First-principles data

hexagonal zirconium mononitride [P6₃/mmc, hexagonal], wurtzite input cell | LAK (remark: doubtful: it includes the strain energy of another functional's geometry) | ΔE relative to the NiAs-type structure: -197.8 meV per atom
Sr4AlTaO8 [C2/m] | PET-MAD-S 1.6 (machine-learned potential) | volume per atom: 13.7 Å³ per atom
D022 TaGa₃ | GGA-PBE | near-Fermi-level density of states (DOS, window half-width ≈ 0.2 eV): 0.224 states/eV per atom | average vF: 4.433 10⁵ m/s
Ga3P2As [P3m1], on the lattice of In3P2As | SevenNet-l3i5 (machine-learned potential) | wavenumber of the lowest-lying optical phonon at the Brillouin zone centre (negative if imaginary): 70.17 cm⁻¹
kesterite Cu2ZnSnSe4 [I-4], -1% uniaxial strain along [110] | GGA-PBEsol | volume per atom: 22.6 Å³ per atom; vs observed: unstrained Cu2ZnSnSe4 (I-42m): volume 22.93 Å³/atom (diffraction)
CaTiCl5 [C2/c] | GGA-PBEsol | shortest Ti–X distance (X in the first shell): 2.338 Å | first-shell Ti bond distance (max.): 2.428 Å
monoclinic ordered NbMoSe₂.₅S₀.₅ [Pm, monoclinic], (001)-plane biaxial strain: +0.8% | GGA-PBE | calculated band-gap energy: 0.00 eV
tetragonal Al₂AsBi [P4̄m2, tetragonal] | SevenNet-0+D3(BJ) (machine-learned potential) | wavenumber of the lowest-lying optical phonon at the Brillouin zone centre (negative if imaginary): 74.13 cm⁻¹
elpasolite K2LiScF6 [Fm-3m], at 6 GPa | HSE03 | calculated minimum vertical band gap: 9.105 eV
HfGe2SiO8 [C222] | GGA-PBE | formation energy from the elements: -2.23 eV atom⁻¹
monoclinic Sc₂InN₃ [C2/m, monoclinic] | GGA-PBE | volume per atom: 12.0 Å³ per atom
ZrHfSi4 [P2/c] | GGA-PBEsol | near-Fermi-level density of states (DOS, window half-width ≈ 0.4 eV): 0.333 states/eV per atom
4H-SiC [P63mc], +2.25% biaxial strain in the (0001) plane | DFT-LDA | volume per atom: 10.6 Å³ per atom; vs observed: unstrained SiC (R3m): volume 10.35 Å³/atom (diffraction)
tetragonal Sr₂BiNbO₆ [I4/m, tetragonal] | TPSS | calculated band-gap energy: 2.23 eV
ZrTiN2 [P-6m2], +1.5% biaxial strain in the (0001) plane | LDA (VWN) | near-Fermi-level density of states (DOS, window half-width ≈ 0.2 eV): 0.261 states/eV per atom
tetragonal Pb₄AlRuTa₂O₁₂ [I4/mmm, tetragonal] | r²SCAN | formation energy from the elements: -2.12 eV atom⁻¹
ScIn3B3 [R3m] | r²SCAN | near-Fermi-level density of states (DOS, window half-width ≈ 0.2 eV): 0.358 states/eV per atom
orthorhombic CdGeO₂I₂ [Pmm2, orthorhombic] | PBE+D3(BJ) | formation energy from the elements: -0.90 eV atom⁻¹
Bi2RuFeO6 [R3], +0.8% uniaxial strain along [0001] | CHGNet 0.3.0 (machine-learned potential) | strain energy Es: 0.119 meV per atom | uniaxial stress σ (positive in tension): 0.364 GPa
Cs4BaNi3F12 [R-3m] | PBE+U | calculated E_CBM − E_VBM over the mesh k-points only (may exceed the true Eg, taken as 0 if below 0.1 eV): 5.66 eV
monoclinic Cs₂Na₂Sb₂O₅ [Cm, monoclinic], ε_biax = +2% in the (010) plane, all other strains zero | PBE+D4 | calculated band-gap energy: 2.70 eV
GeSnO3 [Amm2] | GGA-PBE | volume per atom: 13.9 Å³ per atom
Si2GeO6 [C222], +2.4% biaxial strain in the (100) plane, other dimensions held | GGA-PBEsol (remark: doubtful) | harmonic mean of the directional hole effective masses: 2.876 m_e | strain energy Es: 12.59 meV per atom
tetragonal SrAl₄ [I4/mmm, tetragonal], (110)-plane biaxial strain: +3% | PET-MAD-S 1.6 (machine-learned potential) | strain energy Es: 13.32 meV per atom | ⟨σ∥⟩ (tension positive): 3.098 GPa